In experiments on ErAu2 (I4/mmm), the volume is 19.94 Å³/atom (diffraction). With revPBE, we obtain for ErAu2 (space group I4/mmm) an atomic volume of 21 A^3/atom.
In the lab, La2ZrS5 (Pnma) shows a = 11.478, b = 8.201, c = 7.38 Å (100 K, diffraction, on the paper's own axes). With PBE0, we obtain for La2ZrS5 (space group Pnma, no. 62) a lattice constant a of 11.551 Å, a unit cell dimension b of 8.193 Å and a c of 7.412 Å.
With r²SCAN+rVV10, we obtain for SrFe12O19 (strontium hexaferrite) (space group P6_3/mmc, no. 194) (remark: with HSE06's ε∞) a top Γ-point phonon frequency ν_max with the long-range dipole-dipole (LO-TO) correction of 740 cm-1.
In experiments on Ba3V2O8 (R-3m), the volume is 15.88 Å³/atom (diffraction). Calculations on gurimite (barium orthovanadate) with DFT-r2SCAN yield an atomic volume of 16 A^3/atom.
When TiNiSn (F-43m) is measured, the bulk modulus is 124.9 GPa. Calculations on half-Heusler TiNiSn (space group F-43m) with HSE06+D3 yield a bulk modulus B0 of 157 GPa.
In the lab, TlBr (Pm-3m) shows a zone-centre TO phonon of 43 cm⁻¹ (table mostly at 300 K). Calculations on CsCl-type thallium bromide with SCAN yield a TO phonon wavenumber at the Brillouin zone centre of 32.8 cm-1.
In the lab, CsI (Pm-3m) shows a formation enthalpy of -346.6 kJ/mol (298.15 K, evaluated thermochemical data). With r²SCAN+D3, we obtain for CsCl-type cesium iodide (space group Pm-3m, no. 221) a formation energy of -1.8 eV atom⁻¹.
With RPBE, we obtain for PdPb2 (space group I4/mcm, no. 140) a formation energy of -0.2 eV atom⁻¹.
As measured, Cr2O3 (R-3c) has a static permittivity of 11.8. With RPBE, we obtain for alpha-chromia a total (electronic + ionic) dielectric constant of 15.
Experimentally, CoP3 (Im-3) has a bulk modulus of 152 GPa (skutterudite). Calculations on skutterudite cobalt triphosphide with optB86b-vdW yield a bulk modulus B0 of 153 GPa.
With DFT-HSE06, we obtain for CsTmZnTe3 (space group Cmcm, no. 63) (lattice parameters and atomic positions from r2SCAN+rVV10) (remark: 4f levels left out) a computed band gap of 2.1 eV.
In the lab, Nb4AlC3 (P63/mmc) shows a = 3.13, c = 24.12 Å. Calculations on Nb4AlC3 MAX phase with r²SCAN+rVV10 yield a lattice constant a of 3.137 Å and a c of 24.238 Å.
In experiments on NiF2 (P42/mnm), the bulk modulus is 120.7 GPa (adiabatic). Calculations on rutile NiF2 (space group P42/mnm) with r²SCAN0 yield a bulk modulus B0 of 131 GPa.
With PET-OMATPES (a learned potential that was trained on r²SCAN), at its own relaxed structure and not DFT's, we obtain for A15 Mo3Al an atomic volume of 15 A^3/atom.
With MS2, we obtain for IrSi3 (iridium trisilicide) (space group P6_3mc, no. 186) a magnetic moment per atom of 0.0 μ_B/atom.
In the lab, AlP (F-43m) shows a bulk modulus of 95 GPa. With revTPSS, we obtain for B3 aluminum phosphide a bulk modulus B0 of 86 GPa.